First-principles data

[r²SCAN+rVV10] Be3CdZn2Te6 [P3m1], substitutional Br impurity at the Te site (Br_Te) (site 2 of 6), 1 in 24 (remark: doubtful: it includes the strain energy of another functional's geometry): ΔE_sub = 1.00 eV
[DFT-PBEsol] CuGe2As3 [Cc], (0 1 0) surface plane, 17.8 Å film: surface energy γ = 0.73 J m⁻²
[DFT-PBEsol] Hf2TiNi4Ge4 [Immm], neutral Ge-on-Ni antisite defect (Ge_Ni), 33-atom cell: density of electronic states g(E) within roughly 0.4 eV on either side of the Fermi level = 0.495 states/eV per atom
[DFT (r2SCAN)] TlO3Br [R3m] (remark: doubtful): c-axis lattice parameter = 8.174 Å; vs lab value: a = 6.149, c = 8.049 Å (KBrO3 type)
[DFT (LDA)] RhCoCuAl3 [Amm2], (010) surface, 4.1 Å film: density of electronic states g(E) within roughly 0.2 eV on either side of the Fermi level = 0.615 states/eV per atom
[PET-MAD-S 1.6+D3(BJ) (machine-learned potential)] cubic cadmium sulphide [F-43m]: mean atomic volume = 25.0 A^3/atom; vs lab value: volume = 24.81 Å³/atom (diffraction)
[vdW-DF2] WAl5 [P6322], substitutional Hg impurity at the Al site (Hg_Al) (site 1 of 3), 1 in 30 (remark: doubtful: it includes the strain energy of another functional's geometry): ΔE_sub = 1.84 eV
[revTPSS] Ga3Al3P4As2 [Cm], neutral Al-site vacancy (V_Al) (next to 3 As and 1 P), 36-atom cell: calculated largest gap near EF = 1.160 eV, calculated energy gap between occupied and unoccupied states = 0.000 eV
[DFT-PBEsol] Sc2AlP3 [C222]: E_form = -0.74 eV atom⁻¹
[r²SCAN+rVV10] Pb3Se2Te [P-3m1] (remark: doubtful: it includes the strain energy of another functional's geometry): E_form = -0.61 eV atom⁻¹
[r²SCAN+D3(BJ)] ordered Mg0.75Zn0.25Cu2 [Cm], neutral Cu-site vacancy (V_Cu) (site 2 of 6), 36-atom cell: density of electronic states g(E) within roughly 0.4 eV on either side of the Fermi level = 0.342 states/eV per atom
[DFT-PBEsol] ScAsO4 (scandium arsenate) [P21/c]: mean atomic volume = 10.5 A^3/atom
[PET-OMat-S+D3(BJ) (machine-learned potential)] Mg2HgZnS4 [I-42m], (1 0 0) surface plane, 5.7 Å film: surface energy γ = 1.08 J m⁻²
[HSE06+D3(BJ)] Sn2Pt3SSe9 [P3m1]: calculated energy gap between occupied and unoccupied states = 0.000 eV
[r²SCAN+D3(BJ)] SrCa2Pd2 [P4/mbm], neutral Sr-site vacancy (V_Sr), 30-atom cell, from the pure elements: formation enthalpy = 1.44 eV
[r²SCAN+SOC] Au6CuAl2 [Fmmm], (001) surface, 12.4 Å film (remark: doubtful: it includes the strain energy of another functional's geometry): surface energy γ = 1.12 J m⁻²
[DFT-PBEsol] Ca3PbAg4Bi4 [Cm]: mean atomic volume = 26.0 A^3/atom
[WC] InAl7PAs7 [Cm], neutral H interstitial (H_i), 32-atom cell: calculated largest gap near EF = 0.918 eV, calculated energy gap between occupied and unoccupied states = 0.000 eV
[DFT (r2SCAN)] Li4Ba3Bi4 [C2/m], neutral Li interstitial, 33-atom cell: largest displacement of a host atom = 0.536 Å
[DFT-PBEsol] Ti2VSi2Ge [Cmmm]: mean atomic volume = 14.0 A^3/atom
[hybrid DFT (HSE06)] NaAsS2 [Cc], substitutional P impurity at the S site (P_S) (4-fold site), 1 in 16 (remark: doubtful): calculated largest gap near EF = 0.904 eV; vs lab value: undoped NaAsS2 (P21/c): band gap = 2.23 eV
[rVV10] FeIr4Al3 [P4/mmm], neutral Fe-site vacancy (V_Fe), 32-atom cell, from the pure elements (remark: doubtful: it includes the strain energy of another functional's geometry): formation enthalpy = -0.25 eV
[WC] Ti3Te, (111) film, about 7 Å thick, with Zr for the outermost Ti: density of electronic states g(E) within roughly 0.2 eV on either side of the Fermi level = 1.050 states/eV per atom
[DFT (r2SCAN)] PtAl8 [I4/mmm], neutral Al vacancy (next to 11 Al and 1 Pt), 27-atom cell: density of electronic states g(E) within roughly 0.4 eV on either side of the Fermi level = 0.385 states/eV per atom